Q: What does HSE03 give for InGa5As6 in Cm?
A: The computed smallest valence-to-conduction band gap at the same k-point is 0.557 eV.

Q: What does r²SCAN give for lanthanum yttrium oxide (LaYO3) in R-3c, #167 (remark: doubtful)?
A: The effective mass of electrons is 4.40 m_e.

Task: estimate the PBE+D3(BJ) result for ordered In0.375Ga0.5Al0.125Se in P3m1, #156.
Answer: directional harmonic mean hole mass ⟨1/mh*⟩⁻¹ 0.206 m_e

Q: What does HSE06@PBE give for Be2RbBO3F2 in R32, #155 (on the lattice of KBe2BO3F2)?
A: The computed smallest valence-to-conduction band gap at the same k-point is 8.025 eV.
Experiment gives unstrained Be2RbBO3F2 (R32) an optical gap of 8.18 eV (UV absorption edge).

Task: estimate the GGA-PBE result for TiGe in P63/mmc.
Answer: density of states N(E) averaged over approximately EF ± 0.2 eV 0.288 states/eV per atom and ⟨vF⟩ 3.053 10⁵ m/s

Q: What does PBE+SOC give for platinum (Pt)?
A: The density of states N(E) averaged over approximately EF ± 0.2 eV is 1.658 states/eV per atom and the ⟨vF⟩ is 3.831 10⁵ m/s.

Q: What does PET-OMat-S (machine-learned potential) give for TaGeSi in I4mm (+2% uniaxial strain along [110])?
A: The average volume per atom is 15.9 Å3/atom.

Task: estimate the r²SCAN result for magnesium titanate (MgTiO3) in Cm, #8.
Answer: E_f -3.16 eV per atom
When MgTiO3 (R-3) is measured, the formation enthalpy is -1572 kJ/mol (powder, 298 K, quoted from thermochemical tables).